compound & space group & system & method & remark & result & measured \\
\hline
berndtite (tin(IV) sulfide) & P$\bar{3}$m1 & +1% equibiaxial strain in (0001) & PBE+D3(BJ) & - & second-order elastic constant C$_{13}$ 14.75 GPa; second-order elastic constant C$_{33}$ 30.26 GPa; second-order elastic constant C$_{44}$ 12.39 GPa; ΔE vs. the undeformed cell 1.833 meV atom⁻¹; VRH Poisson's ratio 0.230 & unstrained SnS2 (2H (also labelled 1T), trigonal berndtite, P-3m1): C33 = 39 GPa (single crystal, 295 K, rho*v_L^2 from time-domain Brillouin scattering velocity) \\
C15 HfW2 & Fd-3m & - & PET-OMAD-S (machine-learned potential) & without LO-TO splitting & highest phonon wavenumber at q = 0 (without LO–TO splitting) 272 1/cm & - \\
B2 RuZr & - & - & DFT-PBEsol & - & electronic DOS in a window of about ±0.2 eV centered on the Fermi energy 0.307 states/eV per atom; Fermi velocity averaged over the Fermi surface 6.941 10⁵ m/s; G$_{H}$ 85.21 GPa; aggregate Young's modulus Y (VRH) 223.8 GPa; second-order elastic constant C$_{11}$ 357.2 GPa; second-order elastic constant C$_{12}$ 120.6 GPa & - \\
beta-ZnPd & P4/mmm & - & DFT-PBEsol & - & lowest zone-center optical phonon frequency (negative if imaginary) 180.2 1/cm & - \\
SnSi$_{5}$ & I$\bar{4}$m2 & - & DFT-PBEsol & - & Θ$_{D}$ (elastic) 466.7 K & - \\
CsCl-type AgLi & Pm$\bar{3}$m & +1% equibiaxial strain in (110) & DFT (LDA) & - & electronic DOS in a window of about ±0.2 eV centered on the Fermi energy 0.294 states/eV per atom; Fermi velocity averaged over the Fermi surface 10.14 10⁵ m/s; directionally averaged bare plasma frequency 7.877 eV; product of resistivity and electron mean free path, averaged over directions 8.918 10⁻¹⁶ Ω m²; ΔE vs. the undeformed cell 0.573 meV atom⁻¹; ⟨σ$_{∥}$⟩ (tension positive) 0.804 GPa & - \\
CaF2-type nickel disilicide & - & at a pressure of 2 GPa & DFT-r2SCAN & - & cell volume per atom 12.8 Å³ per atom & NiSi2 (Fm-3m) at ambient pressure: volume = 13.17 Å³/atom (diffraction) \\
Al$_{2}$GaN$_{3}$ & I4/mmm & -0.75% equibiaxial strain in (100) & DFT-PBEsol & - & VRH Poisson's ratio 0.196; isotropic aggregate V$_{P}$ 10.04 km/s; transverse elastic wave velocity in the polycrystal 6.178 km/s; Θ$_{D}$ (elastic) 991.2 K & - \\
AlB2-type zirconium boride & P6/mmm & - & DFT-PBE & without LO-TO splitting & highest phonon wavenumber at q = 0 (without LO–TO splitting) 772 1/cm & - \\
O3-NaTiO2 & R-3m & - & DFT-PBEsol & - & cell volume per atom 10.4 Å³ per atom & - \\
B2 AgSc & Pm$\bar{3}$m & uniaxially strained by +2% along [001] & DFT-PBE & - & resistivity–mean free path product in the basal plane 10.91 10⁻¹⁶ Ω m²; ρ$_{0}$ × λ (∥ c) 10.16 10⁻¹⁶ Ω m²; ΔE vs. the undeformed cell 0.396 meV atom⁻¹; uniaxial stress (tension positive) 0.581 GPa & - \\
SnNi$_{2}$Lu & Fm$\bar{3}$m & at the lattice parameters of LiNi$_{2}$Sn & DFT-PBEsol & - & magnetic moment per atom 0.00 μB/atom & - \\
β-cristobalite silicon dioxide & I$\bar{4}$2d & at a pressure of 4 GPa & DFT-r2SCAN & - & change in cell volume -13.51 % & - \\
L12 Rh$_{3}$Hf & - & - & DFT (LDA) & - & electronic DOS in a window of about ±0.2 eV centered on the Fermi energy 0.873 states/eV per atom; Fermi velocity averaged over the Fermi surface 4.413 10⁵ m/s & - \\
Si$_{2}$GeC & P$\bar{4}$m2 & - & DFT-r2SCAN & doubtful: the cell and its end members may not have kept one structure & enthalpy of mixing ΔH$_{mix}$ from the F$\bar{4}$3m end members SiC and SiGe 454.9 meV atom⁻¹ & - \\
rock-salt ScAs & Fm-3m & +2% biaxial strain in the (001) plane, other dimensions held & DFT-PBEsol & - & electronic DOS in a window of about ±0.2 eV centered on the Fermi energy 0.139 states/eV per atom; directionally averaged bare plasma frequency 2.942 eV; free-carrier plasma energy in the ab plane 2.903 eV; c-axis Drude plasma frequency 3.019 eV; product of resistivity and electron mean free path, averaged over directions 40.82 10⁻¹⁶ Ω m²; resistivity–mean free path product in the basal plane 41.73 10⁻¹⁶ Ω m² & - \\
CuPt-ordered InAlP2 & R3m & - & PET-OMAD-S (machine-learned potential) & - & second-order elastic constant C$_{44}$ 29.39 GPa; VRH Poisson's ratio 0.299; hardness (Vickers, empirical estimate) 5.118 GPa; isotropic aggregate V$_{P}$ 5.651 km/s; transverse elastic wave velocity in the polycrystal 3.024 km/s; Θ$_{D}$ (elastic) 354.5 K & - \\
B11 AuTi & - & - & SCAN & - & cell volume per atom 16.5 Å³ per atom & AuTi (Pm-3m): volume = 17.23 Å³/atom (diffraction) \\
GaB$_{2}$N$_{2}$P & I$\bar{4}$m2 & +3.6% equibiaxial strain in (001) & DFT-PBEsol & - & unit-cell edge length a 3.082 Å; c 12.63 Å; volumetric mass density 4.160 g/cm³; average nearest-neighbour interatomic distance 1.809 Å; minimum first-shell coordination distance d$_{min}$ of P 1.930 Å; largest P–ligand distance in the first coordination shell 1.930 Å & - \\
AuGaPAs & P3m1 & - & PW91 & - & calculated E$_{g}$ 0.00 eV & - \\
Co$_{6}$WTa & P$\bar{6}$m2 & - & PET-OMat-S (machine-learned potential) & without LO-TO splitting & highest phonon wavenumber at q = 0 (without LO–TO splitting) 289 1/cm & - \\
AlIn$_{2}$PAs$_{2}$ & I$\bar{4}$m2 & - & DFT (LDA) & - & E$_{f}$ -0.29 eV atom⁻¹ & - \\
NaYSe2 & R-3m & on the lattice of NaInSe2 & DFT-HSE06 & - & calculated minimum vertical band gap 3.461 eV & - \\
GaAlP2 & P-4m2 & - & BLYP & - & effective mass of electrons 0.59 m_e & - \\
NiAs-type CuSn & P6$_{3}$/mmc & uniaxially strained by +2% along [0001] & DFT-PBEsol & - & unit-cell edge length a 4.096 Å; c 5.080 Å; volumetric mass density 8.201 g/cm³; average nearest-neighbour interatomic distance 2.612 Å; minimum first-shell coordination distance d$_{min}$ of Sn 2.684 Å; largest Sn–ligand distance in the first coordination shell 2.684 Å & unstrained CuSn (NiAs type, P63/mmc): a = 4.198, c = 5.096 Å (298 K) \\
Be & P63/mmc & -0.75% biaxial strain in the (10-10) plane & MACE-MPA-0 (machine-learned potential) & - & ΔE vs. the undeformed cell 1.059 meV atom⁻¹; ⟨σ$_{∥}$⟩ (tension positive) -2.966 GPa & - \\
C15 Zn$_{2}$Zr & Fd$\bar{3}$m & uniaxially strained by -1% along [001] & DFT-PBEsol & - & ρ$_{0}$ × λ (∥ c) 9.943 10⁻¹⁶ Ω m²; ΔE vs. the undeformed cell 0.742 meV atom⁻¹; uniaxial stress (tension positive) -1.549 GPa & - \\
ferroelectric sodium nitrite & - & +1% equibiaxial strain in (010) & DFT (LDA) & doubtful & hole eff. mass (directional harmonic avg.) 7.976 m_e & - \\
GaRhRuNb & P4mm & - & DFT-PBEsol & - & E$_{f}$ -0.46 eV atom⁻¹ & - \\
AuAg2Sn & P-6m2 & - & DFT-PBEsol & - & product of resistivity and electron mean free path, averaged over directions 9.355 10⁻¹⁶ Ω m²; resistivity–mean free path product in the basal plane 8.385 10⁻¹⁶ Ω m²; ρ$_{0}$ × λ (∥ c) 12.18 10⁻¹⁶ Ω m²; VRH Poisson's ratio 0.432; isotropic aggregate V$_{P}$ 3.173 km/s; transverse elastic wave velocity in the polycrystal 1.095 km/s & - \\
CdSi$_{2}$ & P$\bar{3}$m1 & - & DFT-r2SCAN & - & electronic DOS in a window of about ±0.2 eV centered on the Fermi energy 0.214 states/eV per atom; Fermi velocity averaged over the Fermi surface 11.65 10⁵ m/s; directionally averaged bare plasma frequency 6.332 eV; free-carrier plasma energy in the ab plane 6.215 eV; c-axis Drude plasma frequency 6.558 eV; product of resistivity and electron mean free path, averaged over directions 15.23 10⁻¹⁶ Ω m² & - \\
LiBaAs & P-6m2 & at 1.5 GPa & DFT-PBEsol & - & effective mass of electrons 0.12 m_e & - \\